Simulation summary

Li₈SnGeO₈ (space group Amm2), strained +3% in shear between [010] and [001]
functional: GW (G₀W₀@r2SCAN)
calculated minimum direct band gap: 5.992 eV
50th-percentile optical transition energy: 12.70 eV

HfGeO₄ (space group Cmmm)
functional: GW (G₀W₀@LDA)
calculated band gap Eg: 3.60 eV

FeCo₂Ni (space group I4̄m2), under biaxial strain of +0.8% in the (001) plane
functional: DFT-PBEsol
remark: doubtful
average in-plane stress (tensile positive): 2.019 GPa

UPdAl (space group P6̄2m)
functional: DFT-r2SCAN
remark: doubtful: it includes the strain energy of another functional's geometry
ΔEf: -0.52 eV/atom

Pt₅Si₃ (space group Pbam)
functional: HSE03
average volume per atom: 15.0 A^3/atom

VPt₃ (space group I4/mmm), at the lattice parameters of VAg₃
functional: DFT-PBEsol
magnetic moment per atom: 0.19 μB per atom
experimental value: unstrained VPt3 (I4/mmm): saturation moment per atom 0.025 μB (4.2 K, high-field magnetization to 150 kOe)

AgCu₈ (space group R3̄)
functional: DFT-PBEsol
electronic density of states near the Fermi level (within about 0.2 eV): 0.299 states/eV per atom
relative energy E_rel (reference: I4/mmm structure): 8.59 meV atom⁻¹

Na₂Ba₂UO₂S₄ (space group P1̄), under biaxial strain of +4.5% in the (001) plane
functional: DD-r2SCANH
calculated minimum direct band gap: 3.309 eV

CrAsS₄, two-dimensional crystal, at the lattice parameters of CrPS₄
functional: DFT-PBEsol
valence band maximum below the vacuum level: 5.60 eV

Au₃In₄Sn (space group P4mm), at the lattice parameters of Cu₃In₄Sn
functional: rSCAN
remark: doubtful
electronic density of states near the Fermi level (within about 0.2 eV): 0.360 states/eV per atom

Au₅Al₂ (space group C2/c)
functional: DFT-r2SCAN
average volume per atom: 16.9 A^3/atom

WS2, sheet, -1% biaxial strain in its plane
functional: DFT-r2SCAN
E(ε) − E(0): 3.700 meV atom⁻¹
mean normal membrane stress (tension positive): -1.990 N/m

HfZr₂Co₉ (space group R3̄m), under biaxial strain of +2% in the (0001) plane
functional: MACE-MPA-0 (machine-learned potential)
E(ε) − E(0): 9.621 meV atom⁻¹
average in-plane stress (tensile positive): 5.578 GPa

SnGeSe₂ (space group R3̄m), under uniaxial strain of +1% in the [112̄0] direction
functional: PET-OMat-S (machine-learned potential)
E(ε) − E(0): 0.390 meV atom⁻¹
uniaxial tensile stress (negative in compression): 0.490 GPa

Mo2WIn3O12 (space group C2/m)
functional: DFT (LDA)
magnetic moment per atom: 0.11 μB per atom

CsKTi₂O₁₂I₂ (space group C2), under biaxial strain of +1.6% in the (001) plane
functional: DFT-HSE06
calculated band gap Eg: 3.76 eV